Simulation summary

GdH3O3 (P63/m), +1% biaxial strain in the (0001) plane; PBE; V/N: 9 Å³ per atom [experimental value: unstrained GdH3O3 (P63/m): volume = 9.00 Å³/atom (diffraction)]
MgZnHg6SeSTe6 (R3m); PBEsol; lattice parameter a: 8.920 Å; cell length c: 21.93 Å; volumetric mass density: 7.153 g/cm3; mean nearest-neighbour distance: 2.637 Å; minimum first-shell distance around S: 2.350 Å; longest S bond length in the first coordination shell: 2.646 Å
ordered AlP0.5As0.5 (P3m1, #156), +1% uniaxial strain along [0001]; GFN1-xTB (tight binding); V/N: 22 Å³ per atom
PdNi3Ag2Sn2 (Pm), -0.75% biaxial strain in the (010) plane; revPBE; V/N: 16 Å³ per atom
BiFeO3 (R3m, #160); PBE+U; magnetization M: 0.0 μB/atom [experimental value: BiFeO3 (perovskite): saturation moment per atom = 0.01 μB (in a saturating field, 5 K, weak ferromagnetism of canted antiferromagnet, epitaxial film, SQUID magnetometry)]
GeSi2O6 (C222), +1.2% biaxial strain in the (100) plane; PBEsol; lattice parameter a: 5.083 Å; unit cell dimension b: 9.157 Å; cell length c: 5.737 Å; volumetric mass density: 2.796 g/cm3; mean nearest-neighbour distance: 1.634 Å; minimum first-shell distance around Ge: 1.736 Å
DyFeCo4 (P-6m2, #187), +0.5% biaxial strain in the (0001) plane; PBEsol; relative change in the (0001) interplanar spacing: -0.409 %
SrPbCl4 (P4/nmm, #129); vdW-DF-C09; ΔHf: -2.0 eV atom⁻¹
Sc2Ge2Se2S3 (P3m1), -1% biaxial strain in the (0001) plane; PBEsol (remark: doubtful: it includes the strain energy of another functional's geometry); strain energy per atom: -6.071 meV/atom
ordered Hf0.5Zr0.5O2 (P21/c, #14); PW91 (remark: doubtful: it includes the strain energy of another functional's geometry); ΔHf: -3.6 eV atom⁻¹
YZr3 (Pm-3m, #221); PBE; calculated E_gap: 0.0 eV
BiSbSe3, two-dimensional (2D) nanosheet, -1.2% biaxial strain in its plane; PBEsol (remark: doubtful); harmonic average of the effective mass of holes over crystal directions: 1.211 m₀
SrFeNO2 (P4/mmm, #123), -1% biaxial strain in the (001) plane; PBE; D(E) averaged from about 0.2 eV below to about 0.2 eV above EF: 0.445 states/eV per atom; spin polarization P close to the Fermi level: -3.18 %; highest spin moment of any atom: 2.083 Bohr magnetons; strain energy per atom: 2.112 meV/atom; half-trace of the in-plane stress tensor (compression negative): -2.835 GPa
Cs2NaAuCl6 (I4/mmm, #139), +2.4% biaxial strain in the (110) plane; PBE; CBM effective mass: 2.04 m₀
WSbI (P-6m2); LDA; V/N: 23 Å³ per atom
GeSi5C6 (P31m, #157), -0.5% biaxial strain in the (10-10) plane; PET-OMat-S (machine-learned potential); strain energy per atom: 0.853 meV/atom; half-trace of the in-plane stress tensor (compression negative): -2.593 GPa
Ge2As2Te5 (P-3m1, #164), +0.8% biaxial strain in the (0001) plane; rSCAN (remark: doubtful: the gap is so narrow that the bands may be inverted); CBM effective mass: 0.06 m₀
GeHf3O8 (C2, #5); PBE; polycrystalline shear modulus in the Voigt-Reuss-Hill approximation: 15.70 GPa; aggregate Young's modulus Y (VRH): 44.29 GPa; isotropic Poisson ratio (VRH): 0.411; polycrystalline longitudinal elastic wave velocity vl: 5.351 km s⁻¹; transverse sound velocity vt of the polycrystalline aggregate: 2.081 km s⁻¹
fcc Ir (Fm-3m), +0.75% biaxial strain in the (111) plane; LAK; V/N: 15 Å³ per atom [experimental value: unstrained Ir (Fm-3m): volume = 14.15 Å³/atom (diffraction)]
Ir4Pd4GeSi7 (Pm, #6), +3% shear strain between [010] and [001]; SCAN; D(E) averaged from about 0.4 eV below to about 0.4 eV above EF: 0.216 states/eV per atom
Ge2SbGaTe5 (P3m1, #156), P3m1 order with 40% unlike pairs; MACE-MPA-0 (machine-learned potential) (remark: doubtful: it includes the strain energy of another functional's geometry); energy relative to the P3m1 ordering with 20% unlike pairs: 7.547 meV/atom
TiMoC2 (P4/mmm, #123), on the lattice of TiZrC2; PET-OMAD-S (machine-learned potential); bulk modulus K: 170 GPa
ScPb2TaO6 (Pmm2), +1% biaxial strain in the (001) plane; PBEsol; V/N: 14 Å³ per atom
α-Si3N4; HSEsol; calculated Eg^dir: 6.020 eV [experimental value: optical gap = 5.6 eV (powder, diffuse reflectance edge)]